DFT results

With r2SCAN, we obtain for hexagonal antiperovskite Ba<sub>3</sub>SbN an electronic contribution to the dielectric constant from r2SCAN of 9.01.
With HSE06, we obtain for wolframite-type gallium orthotantalate a computed smallest direct gap of 5.38 eV.
With r2SCAN, we obtain for Gd<sub>2</sub>Co<sub>3</sub>B<sub>6</sub> (Cmmm) a rigidity modulus of 145 GPa and a tensile modulus of 349 GPa.
With HSE06, we obtain for distorted antiperovskite Ca<sub>3</sub>AsN (carriers: both) a valence-band N<sub>v</sub>*K* at the HSE06 level of 1, an assured N<sub>v</sub>*K* for holes (HSE06) of 1, a min[E<sub>VB1</sub>(k) − E<sub>VB2</sub>(k)] for the top two valence bands near the VBM (HSE06) of 0.01 eV and a HSE06 mean effective mass m* of the heavier charge carrier of 0.47 m_e.
With r²SCAN+rVV10, we obtain for potassium tribromide (KBr<sub>3</sub>) (Pnma) a computed smallest direct gap of 2.49 eV.
With r²SCAN+rVV10, we obtain for Ba<sub>2</sub>NI (R-3m) a volume of 31 Å^3/atom.
Calculations on rubidium trichlorostannate (RbSnCl<sub>3</sub>) (Cmcm) with r²SCAN+rVV10 yield a net magnetic moment μ of 0.0 Bohr magnetons per atom.
Experimentally, MnBr2 (P-3m1) has a band gap of 4.4 eV (film, 1 layer, 1.7 K, scanning tunnelling spectroscopy). With r²SCAN+U+rVV10, we obtain for manganous bromide (MnBr<sub>2</sub>) (Pnnm) a computed band gap of 3.4 eV.